First-principles data

Formula; Symmetry; System; Functional; Remark; Result; measured
Cd4 Hg1 S1 Se4; R3m; (0001) plane strained biaxially by +1.6%; PBEsol; -; "energy relative to the unstrained cell 3.800 meV/atom; mean in-plane stress, positive in tension 1.371 GPa"; -
Cu2 Mg1 Ta1; P4/mmm; -; r²SCAN; -; volume 14.9 Å³/atom; -
Al1 Sm2 Zn1; P4/mmm; in the unit cell of Sm2ZnIn; PBEsol+SOC; -; theoretical band gap 0.00 eV; -
Cd1 Pt2 Sr1 Zn1; I-4m2; -; r²SCAN; -; formation energy -0.66 eV/atom; -
fcc Ir; Fm-3m; -0.8% uniaxial strain along [110]; PET-MAD-S 1.6 (machine-learned potential); -; volume 14.2 Å³/atom; unstrained Ir (Fm-3m): volume 14.15 Å³/atom (diffraction)
KTaO3; R-3; -; MACE-MPA-0 (machine-learned potential); -; volume 15.8 Å³/atom; KTaO3 (Pm-3m): volume 12.69 Å³/atom (298 K, diffraction)
M-yttrium tantalate; C2/c; pressurized to 1.5 GPa; HSE06; without LO-TO splitting; highest zone-center phonon frequency 835 cm-1; YTaO4 (C2/c) at ambient pressure: highest zone-centre phonon 825 cm⁻¹ (powder, Raman at room temperature)
KAgZn3S4; Cm; -; SevenNet-0 (machine-learned potential); -; volume 22.3 Å³/atom; -
WVTe4; R3m; on the lattice of WMoTe4; HSE06; -; net magnetic moment 0.17 μB/atom; -
rubidium hydrosulfide; Cmcm; -; PBEsol; -; volume 24.8 Å³/atom; -
Cr3 S6 V1; R-3; -; MACE-MPA-0 (machine-learned potential); not the ground state; bulk modulus 64 GPa; -
SrCo3AlGa; P63/mmc; -; PBEsol; -; volume 15.2 Å³/atom; -
magnesium sulfide; P6_3mc; relaxed from P63mc; PBEsol; -; volume 22.5 Å³/atom; MgS (Fm-3m): volume 17.61 Å³/atom (diffraction)
Nb2Cu; P21/m; -; r²SCAN; -; mean distance from the Nb site to its 14 nearest neighbours 2.961 Å; -
Au1 Pd1 Y2; Fm-3m; -; MS2; -; formation energy -0.85 eV/atom; -
CuAu-ordered copper indium telluride; P-4m2; -; r²SCAN; -; "elastic constant C33 68.53 GPa; elastic constant C44 29.42 GPa; Poisson's ratio (Hill average) 0.309; longitudinal speed of sound in a polycrystal 3.629 km/s; transverse speed of sound in a polycrystal 1.907 km/s; elastic Debye temperature 203.6 K"; "CuInTe2 (I-42d): longitudinal speed of sound 3.516 km/s (polycrystal, 295 K, ultrasonic pulse-echo), transverse speed of sound 1.853 km/s (polycrystal, 295 K, ultrasonic pulse-echo); CuInTe2 (chalcopyrite, I-42d): Debye temperature 195 K; CuInTe2 (I-42d): Poisson's ratio 0.313"
Ca1 Nb2 Pt2; I4/mmm; -; HSEsol; without LO-TO splitting; highest zone-center phonon frequency 216 cm-1; -
Ag4 Ba1 Ca1 Si4; Cmmm; -; r²SCAN; -; lowest optical phonon at the zone centre (negative if imaginary) 69.95 cm⁻¹; -
Au5 Ta1; C2/m; pressurized to 12 GPa; LDA; -; volume 15.9 Å³/atom; -
Al2 As1 In1 P2; I-4m2; ε_[110] = -2.4%, uniaxial; HSEsol; -; theoretical smallest direct gap 2.367 eV; -
Fr2 I6 In1 Tl1; Fm-3m; in the unit cell of Fr2TlInBr6; r²SCAN; -; "mean electronic relative permittivity 6.604; long-wavelength refractive index (mean over directions) 2.570; birefringence (extraordinary less ordinary index) 0.000"; -
ordered PtSi0.5Ge0.5; Pmc2_1; -; r2SCAN+SOC; -; volume 15.7 Å³/atom; -
Mo2 Pd3 Pt1; Pmm2; -; optB88-vdW; -; density of states within about 0.2 eV of the Fermi level 0.703 states/eV per atom; -
K2NiF4-type Ba2ZrO4; -; pressurized to 3 GPa; PBEsol; -; static dielectric constant 39.2; -